Calculated properties

- tetragonal Rb₂CdCl₂Br₂ (I4/mmm): HSE06 hybrid DFT volume 34.1 A^3/atom
- tetragonal Pt₄Pd₆LiNi (I4/mmm): DFT (PBEsol) volume 14.0 A^3/atom
- tetragonal Ba₃Lu₂O₇ (I4/mmm), (110) in-plane biaxial strain of -1%: DFT (PBEsol) volume 16.1 A^3/atom
- TaRhIrAl (Pmmm): DFT (PBEsol) volume 14.8 A^3/atom
- γ-TaNO, (100) in-plane biaxial strain of +2.4%: DFT (PBEsol) volume 13.7 A^3/atom [measured: unstrained TaNO (C2/m): volume = 13.51 Å³/atom (diffraction)]
- hexagonal LaPdP (P6̄m2): TPSS volume 21.0 A^3/atom
- rhombohedral ordered RhBiSe₀.₇₅S₀.₂₅ (R3), under uniaxial strain of +1.6% in the [112̄0] direction: r2SCAN meta-GGA volume 21.0 A^3/atom
- monoclinic ordered Sr₂AuAs₀.₅P₀.₅ (P2/m): r2SCAN+D3(BJ)-ATM volume 31.4 A^3/atom
- monoclinic AlInGaBSb₃As (Pm): DFT (PBEsol) volume 25.5 A^3/atom
- ZnTe (F-43m), +0.75% biaxial strain in the (111) plane: MS2 volume 28.1 A^3/atom [measured: unstrained ZnTe (F-43m): volume = 28.08 Å³/atom (diffraction)]
- Cd3MgSSe3 (Pm): HISS volume 27.0 A^3/atom
- tetragonal LiAg₂SO₄F (P4̄2m): BLYP volume 14.1 A^3/atom
- orthorhombic Sr₂Ru₂NiIrAs₄ (C222), (010) in-plane biaxial strain of -1.2%: r2SCAN meta-GGA volume 19.5 A^3/atom
- hexagonal ScTi (P6̄m2), superlattice, 1/1 stacking: SevenNet-l3i5 (machine-learned potential) volume 20.5 A^3/atom
- orthorhombic ordered Cd₀.₆Hg₀.₄S₀.₈Te₀.₂ (Imm2), at a pressure of 2 GPa: HSE06 hybrid DFT volume 26.5 A^3/atom
- rhombohedral BiGeTe₂ (R3̄m): optB86b-vdW volume 29.7 A^3/atom
- hexagonal barium zinc oxysulfide (BaZnOS) (P6₃mc): SCAN+rVV10 volume 21.1 A^3/atom [measured: BaZnOS (Cmcm): volume = 19.47 Å³/atom (240 K, diffraction)]
- inverse Heusler Fe2CoSi (F-43m): HSE06 hybrid DFT volume 11.2 A^3/atom
- monoclinic barium aluminate (BaAl₂O₄) (C2): HSE06 hybrid DFT volume 14.9 A^3/atom [measured: BaAl2O4 (P6322): volume = 14.82 Å³/atom (diffraction)]
- orthorhombic YPb₂ (Cmcm), (100) in-plane biaxial strain of -0.75%: PET-MAD-S 1.6 (machine-learned potential) volume 28.5 A^3/atom [measured: unstrained YPb2 (Cmcm): volume = 27.77 Å³/atom (diffraction)]
- tetragonal ordered CaS₀.₅Se₀.₅ (P4/mmm), (001) in-plane biaxial strain of +1.5%: r2SCAN meta-GGA volume 25.4 A^3/atom
- trigonal PtSi₄C₄Sn (P3m1), (112̄0) in-plane biaxial strain of +1.5%: DFT (PBEsol) volume 12.9 A^3/atom
- orthorhombic Ge₂Si (Imm2), under uniaxial strain of -4.5% in the [001] direction: TM volume 21.1 A^3/atom
- FrKF2 (R-3m), -1.2% biaxial strain in the (0001) plane: r2SCAN meta-GGA volume 23.5 A^3/atom
- cubic HfPtCuZn (F4̄3m): DFT (PBEsol) volume 15.2 A^3/atom
- orthorhombic ordered LaZnGe₀.₅Sn₀.₅ (Amm2): HSE12s volume 25.0 A^3/atom
- Sn2S3Se (Ima2), -2% biaxial strain in the (001) plane: DFT (PBEsol) volume 23.3 A^3/atom
- monoclinic YAuLi (Cm): DFT (PBEsol) volume 19.9 A^3/atom
- orthorhombic YSc₂GaN₄ (Cmmm): r2SCAN meta-GGA volume 11.8 A^3/atom
- orthorhombic RbNa₂H₃ (Immm): MACE-MPA-0 (machine-learned potential) volume 18.5 A^3/atom
- triclinic Sc₂AsPSe₈ (P1): rVV10 volume 26.0 A^3/atom
- monoclinic Ti₄CO (P2/m): WC volume 12.4 A^3/atom